First-principles data

Task: estimate the MACE-MPA-0 (machine-learned potential) result for BiSb3Se2Te4 (Cm).
Answer: V/N 33.5 A^3/atom

Q: What does DFT (LDA) give for tellurium incorporated on the bromine sublattice (Te_Br) in BiBr3 (bismuth tribromide) (P-31m) (5.56% Te)?
A: The net spin magnetisation per cell is 1 Bohr magnetons and the largest local spin magnetic moment μ_spin is 0.656 Bohr magnetons.

Q: What does SevenNet-0 (machine-learned potential) give for W2CuLiNaO8 (P1)?
A: The bulk elastic modulus is 68 GPa.

Task: estimate the revPBE+D3(BJ) result for zinc-blende cadmium selenide.
Answer: longitudinal sound speed in the polycrystalline material 3.511 km/s, polycrystalline transverse sound velocity 1.512 km/s and elastic-constant Debye temperature TD 166.8 K
Experiment gives CdSe (P63mc) a longitudinal speed of sound of 3.63 km/s, a transverse speed of sound of 1.54 km/s (300 K) and a Debye temperature of 181 K.

Task: estimate the DFT (LDA) result for Ta3CN2(010) surface (Amm2) (9.2 Å film) (remark: doubtful: it includes the strain energy of another functional's geometry).
Answer: specific surface energy 3.82 J m⁻²

Q: What does DFT-PBEsol give for the (11-20) surface of CsNiCl3 (P63/mmc) (10.6 Å film)?
A: The electron affinity is 4.83 eV.

Q: What does PET-OMAD-S (machine-learned potential) give for neutral selenium on the platinum site (Se_Pt) (site 1 of 3) in ordered PtSe1.5Te0.5 (P-3m1) (36-atom cell, from the pure elements) (remark: doubtful: it includes the strain energy of another functional's geometry)?
A: The formation energy E_f is 1.68 eV.

Q: What does rev-vdW-DF2 give for InBNSb (P3m1)?
A: The bulk elastic modulus is 83 GPa.

Task: estimate the DFT-PBE result for LaSi2TaO8 (I-4m2) (remark: doubtful: it includes the strain energy of another functional's geometry).
Answer: formation energy -2.76 eV atom⁻¹

Task: estimate the HSE06@PBE result for a 2D sheet of molybdic oxide-II (P21/m) (1 layer).
Answer: computed VBM–CBM gap 3.23 eV
Measurements on bulk MoO3 (orthorhombic alpha-MoO3, Pnma) find a band gap of 3.2 eV.

Q: What does DFT-PBE give for a neutral gallium vacancy (V_Ga) (site 1 of 2) in Al2GaInN4 (Cm) (32-atom cell)?
A: The computed width of the largest electronic gap close to EF is 0.632 eV and the computed energy of the lowest unoccupied state relative to the highest occupied state is 0.000 eV.

Task: estimate the HSE06@PBE result for Ge2CSi3N8 (Pm).
Answer: computed VBM–CBM gap 3.07 eV

Q: What does HSE06@PBE give for Ge4SSeTe2(010) surface (Cm) (10.0 Å film)?
A: The computed minimum direct band gap is 1.131 eV.

Q: What does DFT (LDA) give for Cu2Mn(0001) surface (P-3m1) (12.5 Å film) (remark: doubtful)?
A: The average nearest-neighbour interatomic distance is 2.430 Å, the geometric slab thickness excluding atomic radii is 10.33 Å and the shortest interatomic distance is 2.430 Å.

Q: What does DFT (LDA) give for the (010) surface of Mg2CdHg2S2Te3 (Cm) (8.7 Å film)?
A: The specific surface energy is 0.35 J m⁻².

Task: estimate the DFT (LDA) result for Nb3Zr2Si2N3 (Cm) (remark: doubtful: it includes the strain energy of another functional's geometry).
Answer: formation energy -1.30 eV atom⁻¹